YLiSe<sub>2</sub> in No. 164
functional: r2SCANh
theoretical bandgap: 2.4 eV

Pb4SnS4Se in R-3m, +2% biaxial strain in the (0001) plane
functional: vdW-DF-cx
theoretical bandgap: 0.0 eV

In<sub>2</sub>BiSbS<sub>6</sub> in No. 31, +1.5% (100) biaxial strain
functional: evGW@r2SCAN
theoretical bandgap: 2.7 eV

Fr2Tl2I3Br in Pm, +2% uniaxial strain along [001], other dimensions held
functional: DFT-HSE06
theoretical bandgap: 3.8 eV

KCaBr3 in Cmcm, -1.5% biaxial strain in the (001) plane
functional: DFT-HSE06
theoretical bandgap: 5.7 eV

Zr3SeS5 in R3, +1% biaxial strain in the (0001) plane
functional: r2SCAN+D3(BJ)
theoretical bandgap: 1.1 eV

PdZn<sub>2</sub> in No. 164
functional: DFT-HSE06
theoretical bandgap: 0.0 eV

BaCu<sub>3</sub>O<sub>4</sub> in No. 65, +1.5% axial strain in the [001] direction
functional: DFT-PBEsol
theoretical bandgap: 0.0 eV

La5YCl6 in Cm
functional: DFT (LDA)
theoretical bandgap: 0.0 eV

TiAs2O6F2 in P-3
functional: DFT-r2SCAN
theoretical bandgap: 3.7 eV

RhPdZnGa in No. 216
functional: mBEEF
theoretical bandgap: 0.0 eV

HfSn<sub>2</sub> in No. 139
functional: HISS
theoretical bandgap: 0.0 eV

MgHg<sub>2</sub>S<sub>3</sub> in No. 9
functional: PBE0
theoretical bandgap: 2.2 eV

In2PAs in Pmc21
functional: DFT-HSE06
theoretical bandgap: 0.9 eV

NbW2MoB4 in Amm2
functional: DFT-HSE06
theoretical bandgap: 0.0 eV

wurtzite MgSe in P63mc, +2.4% biaxial strain in the (10-10) plane
functional: WC
theoretical bandgap: 2.3 eV
experimental value: unstrained MgSe (zincblende, F-43m): band gap 4.0 eV

epsilon-indium monoselenide
functional: M06-HF
theoretical bandgap: 5.9 eV
experimental value: band gap 1.31 eV (4 K, near-band-edge photoluminescence peak)

ZrSi5C6 in R3
functional: MS1
theoretical bandgap: 1.5 eV

CdAs<sub>2</sub>PbO<sub>6</sub> in No. 146, fixed CdSb<sub>2</sub>PbO<sub>6</sub> cell
functional: DSH
theoretical bandgap: 2.9 eV

chalcopyrite beryllium silicon nitride in No. 122
functional: DFT-HSE06
theoretical bandgap: 5.0 eV

LaPt<sub>5</sub>Al<sub>2</sub> in No. 139
functional: DFT-r2SCAN
theoretical bandgap: 0.0 eV

Hf4GaP in I422
functional: r2SCAN+D3(BJ)
theoretical bandgap: 0.0 eV

B1 cadmium selenide
functional: DFT-HSE06
remark: doubtful
theoretical bandgap: 0.5 eV
experimental value: CdSe (phase not stated): band gap 1.74 eV (direct, approximate)

dehydroxylated pyrophyllite (Al2Si4O11) in P-1, -0.75% uniaxial strain along [010]
functional: rVV10
theoretical bandgap: 3.9 eV

ordered ZrTe<sub>0.75</sub>Se<sub>0.25</sub> in No. 5
functional: SG4
theoretical bandgap: 0.0 eV

Zr<sub>3</sub>InC in No. 221
functional: DFT-HSE06
theoretical bandgap: 0.0 eV

PbFCl-type SrFI
functional: PBEsol+SOC
theoretical bandgap: 3.9 eV

Tl<sub>6</sub>AsPO<sub>8</sub> in No. 143
functional: DD-r2SCANH
theoretical bandgap: 4.2 eV

NbZn<sub>2</sub> in No. 191
functional: DFT-r2SCAN
theoretical bandgap: 0.0 eV

RbNa<sub>2</sub>CuO<sub>2</sub> in No. 139, fixed CsNa<sub>2</sub>CuO<sub>2</sub> cell
functional: DFT-HSE06
theoretical bandgap: 3.2 eV

V<sub>6</sub>AlSn in No. 38
functional: DFT-r2SCAN
theoretical bandgap: 0.0 eV

K2TeSe3 in Cc
functional: DFT-HSE06
theoretical bandgap: 2.7 eV